Computed values

## rock-salt InSe [Fm-3m]
r²SCAN results
theoretical bandgap: 0.00 eV
experiment: InSe (phase not stated): band gap = 1.3 eV (300 K)

## CsGaCl4 (cesium gallium chloride) [#62]
HSE results
theoretical bandgap: 6.15 eV

## CaNbO2N [Cc]
r²SCAN+rVV10 results
theoretical bandgap: 2.16 eV
experiment: CaNbO2N (alloy, Pnma): band gap = 2.0 eV

## Cd3Zn2P2O8 [#14]
HSE results
theoretical bandgap: 1.96 eV

## Na3YCl6 [R-3]
r²SCAN+rVV10 results
theoretical bandgap: 5.81 eV

## YHfF7 (yttrium hafnium fluoride) [#4]
r²SCAN results
theoretical bandgap: 7.60 eV

## CdTiB2O6 [#148]
HSE results
theoretical bandgap: 4.49 eV

## TlSb (thallium antimonide) [#225]
GGA-PBE results
theoretical bandgap: 0.00 eV

## Cs2CdP2O7 [Pnma]
HSE results
theoretical bandgap: 5.32 eV

## WTeBr4 [I4]
HSE results
theoretical bandgap: 1.84 eV

## Li2GeS3 [#44]
HSE results
theoretical bandgap: 2.35 eV

## Bi2O2(TeO3) [Aem2]
G0W0 with spin-orbit coupling results
theoretical bandgap: 3.53 eV
experiment: band gap = 3.21 eV

## LaTiTaO6 (lanthanum titanium tantalum oxide) [#149]
DD-r²SCANH with spin-orbit coupling results
theoretical bandgap: 5.94 eV

## LiClO2 [P42/ncm]
HSE results
theoretical bandgap: 4.39 eV

## Na3Cu3As2 (sodium copper arsenide) [#166]
HSE results
theoretical bandgap: 0.93 eV

## BeKPO4 [#33]
HSE results
theoretical bandgap: 7.32 eV

## Tl2Na2SiSe4 [#15]
r²SCAN+rVV10 results
theoretical bandgap: 2.30 eV

## Y2CI [P63/mmc]
r²SCAN+rVV10 results
theoretical bandgap: 0.00 eV

## SrNCl [#12]
r²SCAN+rVV10 results
theoretical bandgap: 0.00 eV

## BiOAt [#129]
HSE results
theoretical bandgap: 1.52 eV

## orthorhombic SnSe [#62]
HSE results
theoretical bandgap: 0.36 eV
experiment: band gap = 0.9 eV (orthorhombic GeS type)

## SrPt2B2 (strontium platinum boride) [#139]
r²SCAN results
theoretical bandgap: 0.00 eV

## monoclinic LaS2
DD-r²SCANH with spin-orbit coupling results
theoretical bandgap: 1.58 eV

## CaMgTi2O6 [P42mc]
DD-r²SCANH results
theoretical bandgap: 4.69 eV

## LiZnSb [F-43m]
HSE results
theoretical bandgap: 1.14 eV

## BNH [#156]
HSE results
theoretical bandgap: 6.78 eV

## SeO2 [Pna21]
r²SCAN+rVV10 results
theoretical bandgap: 3.22 eV

## NaOCN [#160]
PBE0 results
theoretical bandgap: 6.70 eV

## Ti2Ba2SiO8 [#7]
HSE results
theoretical bandgap: 5.52 eV

## KNaGa2Se4 (potassium sodium gallium selenide) [#97]
r²SCAN+rVV10 results
theoretical bandgap: 2.23 eV

## cristobalite-type BPO4
HSE results
theoretical bandgap: 9.60 eV

## RhPdAl2 [Fm-3m]
r²SCAN results
theoretical bandgap: 0.00 eV